First-principles data

1. Cs2SbF7 in Fm-3m: r²SCAN computed band gap 1.41 eV
2. PbSnS2 in Pmc2_1: G0W0 with spin-orbit coupling computed band gap 0.99 eV [experiment: PbSnS2 (Pnma): optical gap 1.05 eV]
3. Ga2SnCl8 in C2/m: HSE computed band gap 4.34 eV
4. K3CoO4 in I-42m: r²SCAN+U computed band gap 1.38 eV
5. Y2CBr2 in P-3m1: G0W0 with spin-orbit coupling computed band gap 1.74 eV
6. orthorhombic Lu2Mo3O12: r²SCAN computed band gap 4.40 eV
7. Li4PtAg in P-3m1: r²SCAN computed band gap 0.00 eV
8. Li2BeSiS4 in Pmn2_1: GW (G0W0@r²SCAN) computed band gap 4.82 eV
9. Cs4RbVO4 in I41/a: r²SCAN+rVV10 computed band gap 0.00 eV
10. NaAgY2S4 in P2/m: HSE computed band gap 2.86 eV
11. WSi2P4 in R3m: HSE computed band gap 0.78 eV
12. BiGaSe3 in C2/m: r²SCAN+rVV10 computed band gap 0.72 eV
13. AgNbMoO6 in P21: HSE computed band gap 3.46 eV
14. Cs2PtS2 in Immm: HSE computed band gap 2.35 eV
15. Sr3Ga2TiO8 in P2_1: HSE computed band gap 4.81 eV
16. BaHSCl in C2/m: HSE computed band gap 4.89 eV
17. Li2Sn2S3 in R-3m: HSE computed band gap 0.99 eV
18. ZnGa2GeN4 in I-42m: HSE computed band gap 3.00 eV [experiment: ZnGa2GeN4 (alloy, P63mc): band gap 3.02 eV]
19. NaAgTe in P4/nmm: HSE computed band gap 1.27 eV
20. Cs2RbNa2H5 in I4/mmm: HSE computed band gap 3.70 eV
21. RbCaSb in P4/nmm: HSE computed band gap 2.24 eV
22. LuOAt in Pmmn: HSE computed band gap 3.26 eV
23. BiInSe2I in R3m: DD-r²SCANH with spin-orbit coupling computed band gap 0.84 eV
24. KInBr3 in R-3: optB86b-vdW computed band gap 2.19 eV
25. K2MoSe4 in P2_1/m: an optimally tuned hybrid with spin-orbit coupling computed band gap 2.00 eV
26. TmPS in Pnma: HSE (remark: 4f levels left out) computed band gap 0.55 eV
27. KI2O5F in Pc, start: r²SCAN: GW (G0W0@r²SCAN) computed band gap 5.50 eV
28. AlSbBr5 in P-1: r²SCAN+D4 computed band gap 2.15 eV
29. antiperovskite Mg3AsN: DD-r²SCANH with spin-orbit coupling computed band gap 2.55 eV
30. CsCd4As3 in P4/mmm: evGW0 computed band gap 0.74 eV
31. RaB2S4 in C2/c: HSE computed band gap 3.68 eV
32. LiTlCl4 in I-4: HSE computed band gap 3.61 eV